Calculated properties

DFT (PBEsol) gives scheelite-type yttrium orthovanadate (space group I4$_1$/a) (remark: without LO-TO splitting) a highest Γ-point phonon frequency of 832 cm⁻¹. Experiment gives it a highest zone-centre phonon of 829.4 cm⁻¹ (Raman scattering).

DD-RSH-CAM predicts that Sr2CdPSb (space group Cmc21) (on the lattice of Sr2CdAsSb) has a calculated energy band gap of 1.01 eV.

r²SCAN+D3(BJ) predicts that NaInTe$_2$ (space group I-42d) (remark: doubtful: it includes the strain energy of another functional's geometry) has a formation enthalpy of -0.72 eV per atom.

HSE06 hybrid DFT predicts that PdAgZn (space group I4mm) (remark: doubtful: it relaxed to a cell whose proportions differ from the given one's by over 8%) has a calculated energy band gap of 0.00 eV.